MgCaO<sub>2</sub> (R-3m, no. 166), ε<sub>biax</sub> = -1.6% in the (0001) plane / PBEsol / volume per atom 11 A^3/atom
VRuP (F-43m) / PBEsol / volume per atom 14 A^3/atom
RhSn2 (Fm-3m), -1% biaxial strain in the (001) plane / PBEsol / volume per atom 21 A^3/atom [measured: unstrained RhSn2 (I4/mcm): volume = 19.25 Å³/atom (diffraction)]
ScInSe<sub>2</sub> (R-3m, no. 166) / MACE-MPA-0 (machine-learned potential) / volume per atom 26 A^3/atom
GaIn<sub>4</sub>P<sub>2</sub>As<sub>3</sub> (I-4m2, no. 119) / PBEsol / volume per atom 26 A^3/atom
ordered ZnSe<sub>0.25</sub>S<sub>0.75</sub> (P-43m, no. 215) / vdW-DF3-opt2 / volume per atom 20 A^3/atom
Ni<sub>5</sub>GeAs (P4/mmm, no. 123) / PBEsol / volume per atom 12 A^3/atom
SrCa2P2 (P-3m1) / HSE06 / volume per atom 29 A^3/atom
HfRuSb (F-43m, no. 216) / r²SCAN+SOC / volume per atom 21 A^3/atom
LaCuTe2 (P-421m) / TM / volume per atom 31 A^3/atom
KNaAu<sub>2</sub>Se<sub>2</sub> (Amm2, no. 38) / vdW-DF / volume per atom 29 A^3/atom
CdSe (R3m, no. 160) / PBEsol / volume per atom 28 A^3/atom [measured: CdSe (P63mc): volume = 28.05 Å³/atom (diffraction)]